DFT results

We ran PBEsol on NbCrAlC [No. 186] and found that its a-axis lattice constant is 2.975 angstrom, its c is 13.15 angstrom, its ρ is 6.058 g/cc and its mean distance to the closest neighbouring atom is 2.186 angstrom. We ran PBE+D3(BJ) on BeBrCl [No. 55] and found that its a-axis lattice constant is 5.395 angstrom, its lattice parameter b is 10.23 angstrom, its c is 5.337 angstrom, its ρ is 2.805 g/cc, its mean distance to the closest neighbouring atom is 2.081 angstrom and its smallest first-neighbour distance of bromine is 2.188 angstrom. We ran r2SCAN on ordered Ga0.5Al0.5As [No. 156] (+3.6% equibiaxial strain in (0001)) and found that its a-axis lattice constant is 4.144 angstrom, its c is 13.01 angstrom, its ρ is 4.233 g/cc, its mean distance to the closest neighbouring atom is 2.473 angstrom, its smallest first-neighbour distance of arsenic is 2.472 angstrom and its longest As–X distance (X = first-shell neighbor) is 2.519 angstrom. When ordered Mg0.25Zn0.75O [No. 8] is calculated with PBE, the a-axis lattice constant is 21.79 angstrom, the lattice parameter b is 3.291 angstrom, the c is 5.676 angstrom, the ρ is 4.804 g/cc, the mean distance to the closest neighbouring atom is 1.993 angstrom and the conventional unit cell angle β is 105.0 degrees. When Zr4CN2 [No. 139] (under uniaxial strain of +1% in the [110] direction) is calculated with PBEsol, the a-axis lattice constant is 4.584 angstrom, the c is 9.274 angstrom, the ρ is 6.901 g/cc, the mean distance to the closest neighbouring atom is 2.257 angstrom, the smallest first-neighbour distance of zirconium is 2.208 angstrom and the longest Zr–X distance (X = first-shell neighbor) is 2.318 angstrom. In the lab, TiAl2 (Cmmm) shows a = 3.959, b = 12.094, c = 4.032 Å (diffraction, on the paper's own axes). In the lab, unstrained TiAl2 (I41/amd) shows a density of 3.512 g/cm³ (X-ray density). We ran PBE on ZrGa2-type TiAl2 (under uniaxial strain of -1% in the [010] direction) and found that its a-axis lattice constant is 3.942 angstrom, its lattice parameter b is 12.03 angstrom, its c is 4.017 angstrom, its ρ is 3.550 g/cc, its mean distance to the closest neighbouring atom is 2.724 angstrom and its smallest first-neighbour distance of titanium is 2.724 angstrom. We ran PBE on Tm2LaNi2Sn7 [No. 65] and found that its a-axis lattice constant is 4.654 angstrom, its lattice parameter b is 27.27 angstrom and its c is 4.530 angstrom. We ran PBE on Co2ZnO3 [C2/m] (spins ferromagnetic) and found that its a-axis lattice constant is 12.86 angstrom, its lattice parameter b is 3.036 angstrom, its c is 3.072 angstrom, its ρ is 6.517 g/cc, its mean distance to the closest neighbouring atom is 2.056 angstrom and its conventional unit cell angle β is 100.6 degrees. When Na2CdCrF7 [Ima2] is calculated with PBE+U, the a-axis lattice constant is 11.05 angstrom, the lattice parameter b is 7.701 angstrom and the c is 7.769 angstrom. Measurements on Y3Ni13B2 (P6/mmm) at ambient pressure find a = 4.942 Å (298 K). We ran PBEsol on Y3Ni13B2 [No. 191] (P = 3 GPa) and found that its a-axis lattice constant is 4.845 angstrom, its c is 10.73 angstrom, its ρ is 8.000 g/cc, its mean distance to the closest neighbouring atom is 2.291 angstrom, its smallest first-neighbour distance of yttrium is 2.797 angstrom and its longest Y–X distance (X = first-shell neighbor) is 3.187 angstrom. We ran PBEsol on SrY2CoO5 [No. 71] (antiferromagnetic order between adjacent (001) planes) and found that its a-axis lattice constant is 3.623 angstrom, its lattice parameter b is 5.627 angstrom, its c is 11.29 angstrom, its ρ is 5.832 g/cc and its mean distance to the closest neighbouring atom is 2.168 angstrom. We ran rev-vdW-DF2 on ordered Hf0.5Ti0.5Te2 [No. 164] and found that its a-axis lattice constant is 3.847 angstrom, its c is 13.20 angstrom, its ρ is 7.232 g/cc and its mean distance to the closest neighbouring atom is 2.827 angstrom. When Zr3Ge3N8 [No. 146] is calculated with PBEsol, the a-axis lattice constant is 9.411 angstrom, the c is 6.834 angstrom, the ρ is 5.737 g/cc and the mean distance to the closest neighbouring atom is 1.898 angstrom. We ran PBE on Si3P4 [No. 176] (P = 1 GPa) and found that its a-axis lattice constant is 9.740 angstrom, its c is 3.663 angstrom, its ρ is 2.297 g/cc, its mean distance to the closest neighbouring atom is 2.246 angstrom, its smallest first-neighbour distance of silicon is 2.243 angstrom and its longest Si–X distance (X = first-shell neighbor) is 2.254 angstrom. When CaMg4Yb [P-6m2] is calculated with PBEsol, the a-axis lattice constant is 6.220 angstrom, the c is 9.827 angstrom, the ρ is 3.130 g/cc and the mean distance to the closest neighbouring atom is 3.218 angstrom. We ran PBEsol on Hf2CoCuSn2 [No. 156] and found that its a-axis lattice constant is 4.296 angstrom, its c is 6.676 angstrom, its ρ is 11.15 g/cc and its mean distance to the closest neighbouring atom is 2.612 angstrom. When Zr2PtCu [P4/mmm] is calculated with PBE, the a-axis lattice constant is 3.353 angstrom, the c is 6.471 angstrom, the ρ is 10.07 g/cc and the mean distance to the closest neighbouring atom is 2.862 angstrom. When cesium thallium trichloride (CsTlCl3) [No. 225] (under uniaxial strain of +1% in the [111] direction) is calculated with r2SCAN, the a-axis lattice constant is 11.18 angstrom, the ρ is 4.219 g/cc, the mean distance to the closest neighbouring atom is 2.911 angstrom, the smallest first-neighbour distance of chlorine is 2.608 angstrom, the longest Cl–X distance (X = first-shell neighbor) is 2.608 angstrom and the mean transverse normal strain is -0.420 %. We ran PBEsol on NiCu3 [No. 12] (+0.75% equibiaxial strain in (001)) and found that its a-axis lattice constant is 8.349 angstrom, its lattice parameter b is 2.525 angstrom, its c is 4.294 angstrom, its ρ is 9.316 g/cc, its mean distance to the closest neighbouring atom is 2.483 angstrom and its smallest first-neighbour distance of copper is 2.476 angstrom. When VTaO4 [No. 65] (P = 15 GPa) is calculated with PBEsol, the a-axis lattice constant is 6.439 angstrom, the lattice parameter b is 6.514 angstrom, the c is 2.943 angstrom, the ρ is 7.962 g/cc, the mean distance to the closest neighbouring atom is 1.939 angstrom and the smallest first-neighbour distance of tantalum is 1.953 angstrom. We ran r2SCAN on ordered Cd0.375Zn0.625S [No. 156] and found that its a-axis lattice constant is 3.919 angstrom, its c is 26.06 angstrom, its ρ is 4.411 g/cc, its mean distance to the closest neighbouring atom is 2.386 angstrom, its smallest first-neighbour distance of zinc is 2.324 angstrom and its longest Zn–X distance (X = first-shell neighbor) is 2.380 angstrom. We ran PBE on ordered Ge0.125Si0.875 [No. 121] (-1% equibiaxial strain in (001)) and found that its a-axis lattice constant is 5.453 angstrom, its c is 11.10 angstrom, its ρ is 2.710 g/cc, its mean distance to the closest neighbouring atom is 2.367 angstrom, its smallest first-neighbour distance of germanium is 2.413 angstrom and its longest Ge–X distance (X = first-shell neighbor) is 2.413 angstrom. We ran PBEsol on PbCdSeTe [No. 156] and found that its a-axis lattice constant is 4.353 angstrom, its c is 8.613 angstrom, its ρ is 6.183 g/cc and its mean distance to the closest neighbouring atom is 2.797 angstrom. We ran r2SCAN on Cu2In3Sn [Amm2] (at 1.5 GPa) and found that its a-axis lattice constant is 4.391 angstrom, its lattice parameter b is 3.244 angstrom, its c is 17.15 angstrom, its ρ is 8.025 g/cc, its mean distance to the closest neighbouring atom is 2.806 angstrom and its longest Sn–X distance (X = first-shell neighbor) is 3.272 angstrom. When ordered Hf0.4Zr0.6N [No. 166] is calculated with PBE, the a-axis lattice constant is 3.236 angstrom, the c is 39.63 angstrom, the ρ is 9.709 g/cc and the mean distance to the closest neighbouring atom is 2.275 angstrom. When ordered Si0.5Ge0.3Sn0.2 [No. 160] is calculated with r2SCAN, the a-axis lattice constant is 4.057 angstrom, the c is 49.76 angstrom, the ρ is 4.184 g/cc, the mean distance to the closest neighbouring atom is 2.436 angstrom, the smallest first-neighbour distance of silicon is 2.356 angstrom and the longest Si–X distance (X = first-shell neighbor) is 2.587 angstrom. We ran PBE+D3(BJ) on Hf2Zr2SnS10 [No. 164] (+1.5% equibiaxial strain in (0001)) and found that its a-axis lattice constant is 3.682 angstrom, its c is 28.52 angstrom, its ρ is 4.854 g/cc, its mean distance to the closest neighbouring atom is 2.566 angstrom, its smallest first-neighbour distance of hafnium is 2.558 angstrom and its longest Hf–X distance (X = first-shell neighbor) is 2.558 angstrom. When LaBiAl2O6 [R32] is calculated with PBE, the a-axis lattice constant is 5.413 angstrom, the c is 13.14 angstrom, the ρ is 7.438 g/cc, the mean distance to the closest neighbouring atom is 2.028 angstrom, the smallest first-neighbour distance of aluminum is 1.922 angstrom and the longest Al–X distance (X = first-shell neighbor) is 1.933 angstrom. When Zn2HgSeTe2 [No. 156] is calculated with PBEsol, the a-axis lattice constant is 4.294 angstrom, the c is 10.61 angstrom, the ρ is 6.521 g/cc and the mean distance to the closest neighbouring atom is 2.602 angstrom. We ran PBE on PbSiGe2 [No. 160] (under uniaxial strain of +1.6% in the [0001] direction) and found that its a-axis lattice constant is 4.213 angstrom, its c is 21.45 angstrom, its ρ is 5.749 g/cc, its mean distance to the closest neighbouring atom is 2.527 angstrom, its smallest first-neighbour distance of germanium is 2.433 angstrom and its longest Ge–X distance (X = first-shell neighbor) is 2.810 angstrom. We ran PBEsol on CoAgCu [No. 156] (-3% equibiaxial strain in (0001)) and found that its a-axis lattice constant is 2.559 angstrom, its c is 13.19 angstrom, its ρ is 10.22 g/cc, its mean distance to the closest neighbouring atom is 2.511 angstrom, its smallest first-neighbour distance of copper is 2.486 angstrom and its longest Cu–X distance (X = first-shell neighbor) is 2.733 angstrom. We ran r2SCAN on La2LuAl3O9 [No. 65] (P = 3 GPa) and found that its a-axis lattice constant is 5.275 angstrom, its lattice parameter b is 15.80 angstrom, its c is 3.724 angstrom, its ρ is 7.252 g/cc, its mean distance to the closest neighbouring atom is 2.006 angstrom and its smallest first-neighbour distance of aluminum is 1.852 angstrom.